TaRhSi in Pnma, No. 62 (axes b < a < c) was studied in r²SCAN, where its a-axis length equals 6.378 Å, its b equals 3.738 Å and its unit-cell edge length c equals 7.293 Å. Experiment gives it a = 6.366, b = 3.747, c = 7.298 Å (diffraction, on the paper's own axes).
Within r²SCAN, La3Pt4 in R-3, No. 148 is found to have a lattice parameter a (hexagonal setting) of 13.946 Å and a lattice parameter c (hexagonal setting) of 5.821 Å.
Within r²SCAN+rVV10, planar-constrained hexagonal h-ZnO with 50% of the cations replaced by Mg (clamped to the wurtzite phase's (0001) plane at 0% biaxial strain, one quasi-random Zn24Mg24O48 cell) (remark: not checked against measurements) is found to have an a-axis lattice parameter of 3.247 Å and a unit-cell edge c of 4.585 Å.
Within r²SCAN, Heusler Ni2ZrGa (remark: the lattice has imaginary phonons at 295 K in one or more functionals) is found to have an a-axis length of 6.062 Å. When it is measured, a = 6.098 Å (L2_1 Heusler, polycrystal, 300 K, powder XRD Rietveld).
(Ca, Ti)-codoped w-GaN with Ca on 16.7% and Ti on 16.7% of cation sites (stress-free, one quasi-random Ga32Ca8Ti8N48 cell) was studied in r²SCAN+rVV10 (remark: not checked against measurements), where its a-axis lattice parameter equals 3.300 Å and its unit-cell edge c equals 5.244 Å.
Within r²SCAN+rVV10, planar-constrained hexagonal h-Al0.75Sc0.25N with 8.33% of the cations replaced by Y (clamped to the wurtzite phase's (0001) plane at +1% biaxial strain, one quasi-random Al32Sc12Y4N48 cell) (remark: not checked against measurements) is found to have an a-axis lattice parameter of 3.317 Å and a unit-cell edge c of 4.516 Å.
Within GGA-PBEsol, aluminum-doped HfO2 in the polar Pca2_1 phase, Al on 6.25% of cation sites with compensating V_O on 1.56% of O sites ((001) film at -2% biaxial strain, one quasi-random Hf30Al2O63 cell) (remark: not checked against measurements) is found to have an a-axis lattice parameter of 5.114 Å, a lattice parameter b of 4.898 Å and a unit-cell edge c of 5.095 Å.
wurtzite AlN alloyed with B at 16.7% of the cation sites ((0001) film at +2% biaxial strain, one quasi-random Al40B8N48 cell) was studied in GGA-PBEsol (remark: not checked against measurements), where its a-axis lattice parameter equals 3.085 Å and its unit-cell edge c equals 4.786 Å.